Calculated properties

When PtP2SnSe6 (space group C2) is calculated with rev-vdW-DF2, the volume is 26.2 Å³/atom.
We ran PBE+D3(BJ) on MoCrO₆ (space group No. 6) and found that its formation energy is -1.76 eV/atom.
When ScNbS4 (space group P2/m) is calculated with DFT (LDA), the density of states within about 0.2 eV of the Fermi level is 0.143 states/eV per atom.
When Ti₂CN (space group No. 59) is calculated with DFT-PBEsol, the volume is 9.6 Å³/atom.
We ran PBE+D3(BJ) on Ga₄TeSe₂S (space group No. 156) and found that its lattice constant a is 3.816 Å, its lattice constant c is 15.99 Å, its density is 4.911 g/cm³, its mean distance to the nearest neighbour is 2.472 Å, its shortest distance from Ga to its first shell of neighbours is 2.420 Å and its longest distance from Ga to its first shell of neighbours is 2.611 Å.
Experimentally, CaSnO3 (Pm-3m) has a = 3.8 Å (diffraction). Experimentally, CaSnO3 (perovskite type, Pnma) has a density of 5.572 g/cm³ (X-ray cell volume). When cubic calcium stannate is calculated with DFT-PBEsol, the density is 5.273 g/cm³, the mean distance to the nearest neighbour is 2.178 Å, the lattice constant a is 4.023 Å and the mean distance from the Ca site to its 12 nearest neighbours is 2.845 Å.
When CaMgAsI (space group Pmm2) is calculated with DFT-HSE06, the calculated smallest direct gap is 2.085 eV.
We ran DFT-r2SCAN on HfTiNbN3 (space group P-3m1) (+1.5% uniaxial strain along [0001]) and found that its calculated band gap is 0.00 eV.
We ran DFT-PBE on Cu₂SeSO₈ (space group No. 38) (biaxial ε∥ = -3%, (001) plane) and found that its largest spin moment on one atom is 0.792 μB.
Measurements on CoPd (alloy, Fm-3m) find an ordered moment of 2 μB (for Co, neutron diffuse scattering). We ran r2SCAN+rVV10 on CoPd (space group No. 187) and found that its density of states within about 0.2 eV of the Fermi level is 0.920 states/eV per atom, its mean Fermi velocity is 3.694 10⁵ m/s, its spin polarisation near the Fermi level is -72.78 % and its largest spin moment on one atom is 2.111 μB.
We ran DFT-PBE on TiTaSiGe (space group Pmmm) (-3% biaxial strain in the (010) plane) and found that its lattice constant a is 3.503 Å, its lattice constant b is 4.763 Å, its lattice constant c is 7.347 Å, its density is 8.928 g/cm³, its mean distance to the nearest neighbour is 2.521 Å and its shortest distance from Si to its first shell of neighbours is 2.507 Å.
When Co₂CuAl (space group No. 123) is calculated with DFT (LDA), the magnetic moment is 0.28 μB/atom.